r²SCAN gives cubic osmium oxide OsO₃ in Pm-3m a net magnetic moment μ of 0.00 μB per atom. the Bethe-Salpeter equation (on r2SCAN's bands, from G0W0's gap) gives rhombohedral hafnium titanium tin oxide HfTiSn₂O₆ in R3m (gap: G0W0) a calculated excitation energy of the lowest bright exciton (using the G0W0 quasiparticle gap) of 3.31 eV. r2SCAN+U gives monoclinic barium cadmium cobalt oxide Ba₃CdCo₂O₆ in C2 a modulus of rigidity (G) of 27 GPa and a modulus of elasticity of 73 GPa. r2SCAN+D4 predicts that hexagonal platinum gallium vanadium telluride PtGa₂V₂Te₇ in P6₃/mmc has a τ_4ph⁻¹/τ_tot⁻¹ for heat-carrying modes (r2SCAN-BTE, T = 300 K) of 8.0 % and a Λ at κ_cum/κL = 0.5 (r2SCAN phonon BTE, 300 K) of 57.8 nm. r2SCAN+rVV10 predicts that the hexagonal Y(O₂)F (20-21) surface in P-6m2 (remark: perhaps lowered by a distortion) has a surface energy of 0.61 J m⁻². Boltzmann equation in r2SCAN predicts that monoclinic CsRbAgIn₃Te₆ in C2/c (temperature: 300) has an average lattice thermal conductivity at 300 K from the Boltzmann transport equation with r2SCAN of 0.23 W/(m K), a minimum over directions of the lattice thermal conductivity κl at 300 K from r2SCAN Boltzmann transport of 0.18 W/(m K), a max/min LTC anisotropy at 300 K (DFT-r2SCAN + BTE) of 1.47, a r2SCAN average phonon linewidth-to-frequency ratio at 300 K of 7.1 % and a relative coherence contribution to the lattice thermal conductivity at 300 K (r2SCAN) of 58 %. r2SCAN+rVV10 predicts that the monoclinic potassium magnesium bismuth selenide KMg₂BiSe (11-1) surface in P2/m has an ionization potential of 3.91 eV. r²SCAN gives E-phase TiNiSi a heat of formation of -0.87 eV atom⁻¹. r²SCAN predicts that orthorhombic intermetallic AcCd₂ in Imma has a theoretical density of 8.46 g/cm3, a crystal binding energy relative to isolated atoms of 2.28 eV atom⁻¹ and a total density of states (TDOS) at EF of 0.941 per eV per atom. r2SCAN, from the Fermi surface predicts that hexagonal intermetallic Ag₄ZnAl₃ in P-6m2 has a mean plasma frequency of 6.29 eV. r2SCAN+U gives delafossite CuScO₂ in R-3m a K0 of 148 GPa. r²SCAN predicts that hexagonal Nb₂BSe in P6₃/mmc has a K0 of 174 GPa. r²SCAN gives the monoclinic silver bismuth oxide AgBi₃O₆ (011) surface in P2₁/c a surface energy of 0.41 J m⁻². r²SCAN predicts that hexagonal Ta in P6/mmm has an atomic volume of 18.7 A^3/atom. Experimentally, Ta (P-421m) has a volume of 18.44 Å³/atom (295 K, diffraction). r2SCAN+rVV10 gives orthorhombic CuAsTeSe in Pmc2₁ a net magnetic moment μ of 0.00 μB per atom. r2SCAN+rVV10 predicts that TlSn2Br5 in P21/c has an atomic volume of 31.2 A^3/atom.